First-principles data

Zr2N2S [P6_3/mmc, #194] by r²SCAN => calculated band-gap energy 0.90 eV; vs experiment: Zr2N2S (P63/mmc): optical gap 2.9 eV (film, nanostructure, 99 nm, ellipsometry)
GeV4S8 [F-43m] by HSE06 => calculated band-gap energy 1.03 eV; vs experiment: band gap 0.3 eV (single crystal, dc resistivity)
Y3Sr2Ba4Sb3O18 [P1, #1] by HSE06 => calculated band-gap energy 5.66 eV
lithium vanadium molybdenum oxide (LiVMoO6) [Cm, #8] by r²SCAN => calculated band-gap energy 3.08 eV
magnesium iron chromium oxide (MgFeCr4O8) [F-43m, #216] by HSE06 => calculated band-gap energy 2.85 eV
Sr4PI5 [C2/m, #12] by HSE06 => calculated band-gap energy 2.82 eV
rubidium lithium aluminum fluoride (Rb2LiAlF6) [Fm-3m, #225] by G0W0 with spin-orbit coupling => calculated band-gap energy 12.61 eV
intermetallic BaCaSn [Pnma, #62] by G0W0 with spin-orbit coupling => calculated band-gap energy 0.69 eV
sodium nickel oxide (Na5Ni9O16) [P2/m, #10] by r2SCAN+U => calculated band-gap energy 0.00 eV
strontium calcium fluoride (SrCaF4) [Cmc2_1, #36] by HSE06 => calculated band-gap energy 8.12 eV
Na3BS3 [C2/c] by r²SCAN => calculated band-gap energy 2.96 eV
sodium rhodium oxide (NaRh2O4) [Fd-3m, #227] by r²SCAN => calculated band-gap energy 0.00 eV